First-principles data

pyrochlore lanthanum zirconate | r2SCAN+rVV10 | shear modulus: 90 GPa | Young's modulus E: 231 GPa [experiment: shear modulus 94.2 GPa (pyrochlore, ceramic, 298 K, fully dense value, ultrasonic pulse-echo), Young's modulus 236.2 GPa (polycrystal, 95.5% dense, pulse-echo)]
Cu2FeS8Sn3 (R-3m) | r2SCAN+rVV10 | theoretical direct band gap: 0.96 eV
C2N2Se (Cmce) | HSE06 hybrid DFT | theoretical band gap E_g: 4.84 eV
Y5Si3 (P63/mcm) | r2SCAN meta-GGA | ΔE_f: -0.79 eV atom⁻¹
stannite BeCu2Se4Sn | r2SCAN+rVV10 | Wulff shape elongation: 1 | degree of flatness of the equilibrium particle shape: 1.07 | area fraction of the dominant facet family in the Wulff shape: 34 % | average surface energy γ_avg of the Wulff particle: 0.58 J/m^2 | energy of formation of a 5 nm nanocrystal: -0.369 eV atom⁻¹ | sphericity (Wulff construction): 0.96
Co3Mn4 (3-1-21) surface (R-3) | r2SCAN meta-GGA | specific surface energy: 2.46 J/m^2
BaCoO2 (P3121) | r2SCAN+rVV10 | ΔE_f: -2.04 eV atom⁻¹
AgCa2Cu (Amm2) | GGA-PBEsol | net spin moment: 0.00 μB/atom
BrCuGd (P-3m1) | r2SCAN+rVV10 | ΔE_f: -1.06 eV atom⁻¹
Ca18Ga18S27Se17Te (P3m1) | vdW-DF-cx | density: 3.67 g/cm3 | formation energy with respect to competing phases: 33 meV atom⁻¹
RbIrS2 (R-3m) | G0W0 from r2SCAN (with r2SCAN's spin-orbit coupling added) | theoretical G0W0+SOC direct band gap: 2.34 eV | lowest direct bandgap relative to the fundamental bandgap (one-shot GW with spin-orbit interaction): 0.15 eV
ZnSnSb2 (I-42d), no spin | r2SCAN+rVV10 | theoretical direct band gap: 0.25 eV [experiment: ZnSnSb2 (chalcopyrite, I-42d): band gap 0.4 eV (298 K)]
Au3Sn4 (R-3m) | r2SCAN+rVV10 | shear modulus: 18 GPa | Young's modulus E: 49 GPa
CaLa2Ni6 (P-3m1) | r2SCAN meta-GGA | compression modulus: 106 GPa
CuMgO2 (Cmme) | r2SCAN+rVV10 | density: 5.33 g/cm3 | formation energy with respect to competing phases: 32 meV atom⁻¹ | cohesive energy per atom: 4.79 eV atom⁻¹
Bi16O40SiZr7 (Cm) | r2SCANh | volume: 13.3 Å³/atom
zircon-type scandium arsenate (I41/amd) | r2SCAN meta-GGA | shear modulus: 77 GPa | Young's modulus E: 199 GPa
CMoTa (C2/m) | r2SCAN meta-GGA | density: 12.16 g/cm3 | formation energy with respect to competing phases: 54 meV atom⁻¹ | cohesive energy per atom: 7.48 eV atom⁻¹ | total DOS at the Fermi energy: 0.37 per eV per atom
Mg5S4Se (I4/mmm) | r2SCAN+rVV10 | volume: 18.1 Å³/atom
CoSb2-type iridium pernitride, H in an interstitial position | a hydrogen-like model (on r2SCAN's band mass) (remark: a hydrogen-like estimate) | donor level below the CBM: 0.07 eV | distance of the deepest charge transition level from the closer band edge: 0.07 eV
Al4FeRh5 (P4/mmm) | r2SCAN meta-GGA | largest atom-resolved magnetic moment: 3.42 μB | spontaneous magnetization: 0.38 T | abs((N_↑ − N_↓)/(N_↑ + N_↓)) at E_F: 28 % | energy advantage of parallel spin alignment over the best alternative arrangement: 5 meV per magnetic atom
orthorhombic lanthanum lutetium oxide | HSE06 hybrid DFT | theoretical direct band gap: 6.36 eV | density: 8.19 g/cm3 | formation energy with respect to competing phases: 9 meV atom⁻¹ [experiment: optical gap 5.6 eV (at an unstated temperature, on a single crystal)]
Ag4Ga4Hf3 (121) surface (Immm) | r2SCAN meta-GGA | workfunction: 4.43 eV
C2GdKO6 (C2/c) | r2SCAN+U, at the ground state's structure | estimated energy of the trivalent cerium 5d state below the bottom of the conduction band: 0.53 eV
Mg4PtAl3Cr4S16 (P2/m) | HSE06 hybrid DFT | net spin moment: 0.00 μB/atom
mullite-type Bi2Fe4O9 | r2SCAN+rVV10 | ΔE_f: -1.59 eV atom⁻¹
ferroelectric lithium tantalate | PBEsol with ACBN0's U's | average ACBN0 Hubbard U on the p orbitals of the most electronegative anion: 8.8 eV
langasite-type CTAS | r2SCAN meta-GGA | volume: 11.9 Å³/atom
N16Zr15 (P-1) | GGA-PBEsol | net spin moment: 0.00 μB/atom
Au2Bi2Ca3 (Cmmm), neutral vacancy on the Bi sublattice, Bi-rich conditions | r2SCAN+rVV10 | formation energy E_f: 1.52 eV
AgCdInS3 (I-42d) | evGW0 from r2SCAN | minimum direct band gap (evGW0): 1.80 eV
CoHfZn (Cmcm) | r2SCAN meta-GGA | density: 11.32 g/cm3 | formation energy with respect to competing phases: -7 meV atom⁻¹ | cohesive energy per atom: 4.49 eV atom⁻¹ | total DOS at the Fermi energy: 0.46 per eV per atom